We ran r2SCAN on Pd4PtAg (Fddd) and found that its logarithmic derivative of the magnetic moment with respect to volume is 1.09 and its B is 180 GPa. We ran r2SCAN on lanthanum hafnium cobalt boride (LaHfCo6B4) (Pmmm) and found that its logarithmic derivative of the magnetic moment with respect to volume is 2.92 and its B is 216 GPa. When titanium iron palladium antimonide (Ti2FePdSb2) (I-42d) is calculated with r2SCAN, the logarithmic derivative of the magnetic moment with respect to volume is 15.3 and the B is 106 GPa. When cobalt manganese sulfide (CoMnS3) (P-1) is calculated with r2SCAN, the logarithmic derivative of the magnetic moment with respect to volume is 0.30 and the B is 46.8 GPa. When CrNiP (P-62m) is calculated with r2SCAN, the logarithmic derivative of the magnetic moment with respect to volume is 0.95 and the B is 160 GPa. We ran r2SCAN on the Ca-Rh-Ir compound Ca2Rh3Ir (R-3m) and found that its logarithmic derivative of the magnetic moment with respect to volume is 3.66 and its B is 146 GPa. When the Mn-Pt-Ga compound MnPt6Ga (P4/mmm) is calculated with r2SCAN, the logarithmic derivative of the magnetic moment with respect to volume is 0.61 and the B is 232 GPa. We ran r²SCAN+U on VO2 (C2/m) and found that its logarithmic derivative of the magnetic moment with respect to volume is 0.47 and its B is 155 GPa. As measured, VO2 (monoclinic M1, P21/c) has a bulk modulus of 194 GPa (single crystal, 300 K, single-crystal XRD equation of state). We ran r2SCAN on ScTaCoRu (P4mm) and found that its logarithmic derivative of the magnetic moment with respect to volume is 1.77 and its B is 164 GPa. When CaMn2SbO4 (C2/c) is calculated with r²SCAN+U, the logarithmic derivative of the magnetic moment with respect to volume is 0.09 and the B is 109 GPa. We ran r2SCAN on MnGaGe (P4/nmm) and found that its logarithmic derivative of the magnetic moment with respect to volume is 0.84 and its B is 74.5 GPa. We ran r2SCAN on the La-Y-In compound La5Y2In4 (P2/m) and found that its logarithmic derivative of the magnetic moment with respect to volume is 2.39 and its B is 43.5 GPa.